Computed values

According to LAK, trigonal YGe₂InTe₅ (P3m1, trigonal) has a calculated band gap of 0.27 eV.
At the PET-OMAD-S (machine-learned potential) level, orthorhombic Zn₂PdPt (Pmmm, orthorhombic) (-2% biaxial strain parallel to (001)) shows an energy relative to the unstrained cell of 9.409 meV/atom and a mean in-plane stress, positive in tension of -5.439 GPa.
According to r²SCAN, trigonal ordered Cd₀.₅Zn₀.₅Te (P3m1, trigonal) (uniaxial strain ∥ [11-20]: -3%, transverse dimensions constant) has a hole mass (harmonic mean over directions) of 0.262 m_e.
When Si (phase not stated) at ambient pressure is measured, the electron mass is 0.19 m_e (lowest value of the anisotropic mass). At the GGA-PBE level, open-framework Si (Si24) (Cmcm) (at 6 GPa) shows a mean electron mass of 0.29 electron masses.
At the PET-OMat-S (machine-learned potential) level, tetragonal IrWO₆ (P4/mmm, tetragonal) (+2.4% uniaxial strain parallel to [001]) shows a volume of 14.3 Å³ per atom.
According to r2SCAN+rVV10, SiO2 (P6222) has an energy relative to the P213 structure of -5.57 meV/atom.
According to GGA-PBEsol, D023 Al₃Hf (I4/mmm, tetragonal) (+2% uniaxial strain parallel to [001]) has a mean transverse strain of -0.346 %.
At the MACE-MPA-0 (machine-learned potential) level, orthorhombic ordered Sn₀.₂₅Si₀.₇₅O₂ (Cmmm, orthorhombic) shows an energy of formation of -2.43 eV per atom.
According to LDA, tetragonal Ni₃Co₂Fe (P4mm, tetragonal) (remark: doubtful: it includes the strain energy of another functional's geometry) has an energy of formation of 0.02 eV per atom.
According to RPBE, monoclinic ordered CoGe₁.₇₅Si₀.₂₅ (C2, monoclinic) (uniaxial strain ∥ [100]: +1.5%, transverse dimensions constant) has a density of states within about 0.4 eV of the Fermi level of 0.427 states/eV per atom.
When AlB2 (P6/mmm) is measured, the highest zone-centre phonon is 980 cm⁻¹ (hexagonal AlB2-type, Raman scattering). According to r²SCAN, AlB2 (P6/mmm) (remark: without LO-TO splitting) has a top optical phonon of 1005 cm⁻¹.
At the GGA-PBEsol level, rhombohedral ordered Mg₀.₅Hg₀.₅Se (R3m, rhombohedral) shows a volume of 27.5 Å³ per atom.
At the MACE-MPA-0 (machine-learned potential) level, orthorhombic Nb₃HfO₈ (Immm, orthorhombic) (+2.4% biaxial strain parallel to (010)) shows a volume of 12.8 Å³ per atom.
At the GGA-PBE level, zinc-blende FeN (F-43m) (-1.2% biaxial strain in the (001) plane) shows a density of states within about 0.2 eV of the Fermi level of 0.667 states/eV per atom, a mean Fermi velocity of 3.543 10⁵ m/s, an energy relative to the unstrained cell of 1.988 meV/atom and a mean in-plane stress, positive in tension of -2.564 GPa.
At the r²SCAN level, rhombohedral NbCuO₃ (R-3c, rhombohedral) shows a lattice constant a of 5.184 Å, a lattice constant c of 14.22 Å, a density of 6.155 g/cm³, a mean distance to the nearest neighbour of 1.983 Å and a shortest distance from Cu to another atom of 1.978 Å.
At the PBE0@PBE level, In2GaAl3N6 (Cm) (-1.2% biaxial strain in the (001) plane) shows a calculated smallest direct gap of 3.354 eV.
At the LDA level, Co3NiSi4 (R3) (-1% biaxial strain in the (11-20) plane) shows a density of states within about 0.2 eV of the Fermi level of 0.376 states/eV per atom, an energy relative to the unstrained cell of 2.901 meV/atom and a mean in-plane stress, positive in tension of -4.557 GPa.
At the GGA-PBEsol level, orthorhombic MoW₂O₉ (Cmmm, orthorhombic) (+2% biaxial strain parallel to (001)) shows a lattice constant a of 7.555 Å, a lattice constant b of 13.05 Å, a lattice constant c of 3.794 Å, a density of 5.393 g/cm³, a mean distance to the nearest neighbour of 1.914 Å and a shortest distance from O to its first shell of neighbours of 1.897 Å.
At the GGA-PBEsol level, tetragonal Ni₆FeMn (P4/mmm, tetragonal) (10 GPa) shows a volume of 10.3 Å³ per atom.
At the GGA-PBEsol level, tetragonal RuHfSr₂O₆ (I4/m, tetragonal) (+1% biaxial strain parallel to (100)) shows a calculated band gap of 0.00 eV.
According to PET-OMat-S (machine-learned potential), Ti2Ru4PtAl3 (R3m) has an elastic constant C44 of 113.7 GPa, a Poisson's ratio (Hill average) of 0.276, a longitudinal speed of sound in a polycrystal of 6.168 km/s, a transverse speed of sound in a polycrystal of 3.432 km/s and an elastic Debye temperature of 470.9 K.
According to LDA, rhombohedral BiNaS₂ (R-3m, rhombohedral) (+0.8% biaxial strain parallel to (0001)) has a volume of 23.2 Å³ per atom.
At the GFN1-xTB (tight binding) level, tetragonal ordered Sn₀.₁Si₀.₄Ge₀.₅ (I-4, tetragonal) (+1% uniaxial strain parallel to [001]) shows a volume of 23.9 Å³ per atom.
At the MACE-MPA-0 (machine-learned potential) level, hexagonal NiMg₂ (-0.5% biaxial strain parallel to (11-20)) shows an energy relative to the unstrained cell of 0.327 meV/atom and a mean in-plane stress, positive in tension of -0.606 GPa.